Simulation summary

SrCu2O3 [Cmmm, No. 65] by r²SCAN → length of lattice vector a 3.927 Å, lattice parameter b 11.48 Å, unit-cell edge length c 3.512 Å; vs measured: a = 3.931, b = 11.563, c = 3.493 Å (powder, diffraction, on the paper's own axes)
Ac4O4Br3Cl [I4mm] by PBE0 (remark: doubtful: it includes the strain energy of another functional's geometry) → mixing enthalpy with respect to P4/nmm AcOCl and P4/nmm AcOBr 4.177 meV per atom